Calculated properties

We ran r2SCAN+U on spinel Ni3O4 and found that its elastic stiffness constant C11 is 256 GPa, its elastic stiffness constant C12 is 167 GPa and its elastic stiffness constant C44 is 85.1 GPa.
We ran r2SCAN meta-GGA on Au2Pd5Fe (I4/mmm) and found that its abs(m_spin) on Fe (SOC) is 3.59 μ_B and its net spin moment with SOC is 4.27 μB per formula unit.
When ThCr2Si2-type Co2BaAs2 (I4/mmm) is calculated with r2SCAN meta-GGA (remark: metallic, and in good metals electrons carry most of the heat), the ratio of bulk to shear moduli (K/G) is 1.66, the longitudinal speed of sound is 4.33 km/s, the shear wave velocity is 2.50 km/s, the average speed of sound is 2.78 km/s, the Debye temperature is 306 K and the minimal lattice thermal conductivity (k_min) is 0.71 W m⁻¹ K⁻¹. When Co2BaAs2 (I4/mmm) is measured, the Debye temperature is 312 K (tetragonal ThCr2Si2-type, calorimetric, relaxation calorimetry).
When AlCdAsSe (R3m) is calculated with r2SCAN meta-GGA, the r2SCAN band gap before spin-orbit correction is 1.67 eV.
We ran r2SCAN+rVV10 on C12H9Cl4N2O2 (P-1) and found that its mean atoms-in-molecules (AIM) basin volume for C is 8.8 Å³, its mean atoms-in-molecules (AIM) basin volume for H is 5.0 Å³, its mean atoms-in-molecules (AIM) basin volume for O is 16.0 Å³, its mean atoms-in-molecules (AIM) basin volume for N is 14.2 Å³ and its mean atoms-in-molecules (AIM) basin volume for Cl is 27.7 Å³.
When Mo2Zr (P63/mmc) is calculated with r2SCAN meta-GGA, the bandwidth of hyperbolic dispersion is 0.00 eV and the average imaginary part of the interband relative permittivity (800–2500 nm) is 55.
When Tl5BrCl4 (R-3m) is calculated with r2SCAN + spin-orbit coupling, the SOC-induced valence-band spin splitting is 0.00 meV, the spin-splitting parameter α of the valence band is 0.00 eV Å, the magnitude of the conduction-band spin splitting is 0.00 meV and the spin-splitting parameter α of the conduction band is 0.00 eV Å.
We ran r2SCAN+rVV10 on Ga2SrSb2 (R-3m) and found that its 400–700 nm absorption cross section per volume of a sphere in water in the small-particle limit is 7.6 μm²/μm³ and its 700–1350 nm absorption cross section per volume of a sphere in water in the small-particle limit is 1.2 μm²/μm³.
When NbTl3Br2F6 (P-3m1) is calculated with HSE06 hybrid DFT, the calculated smallest valence-to-conduction band separation at the same k-point is 2.87 eV, the calculated fundamental gap including spin–orbit effects is 2.36 eV and the calculated lowest direct bandgap including spin-orbit interaction is 2.62 eV.
When TiFeRbS3 (Cmcm) is calculated with HSE06 hybrid DFT, the calculated smallest valence-to-conduction band separation at the same k-point is 1.11 eV.
We ran r2SCAN meta-GGA on Sc2MgRh (Fm-3m) and found that its reflectance at a wavelength of 450 nm is 42 %, its reflectance at a wavelength of 550 nm is 37 %, its reflectance at a wavelength of 633 nm is 37 % and its reflectance at a wavelength of 650 nm is 38 %.
When CoSnBr6 (C2/c) is calculated with r2SCAN+U+rVV10, the centroid of the occupied Br 4p PDOS (E_VBM = 0) is -1.66 eV.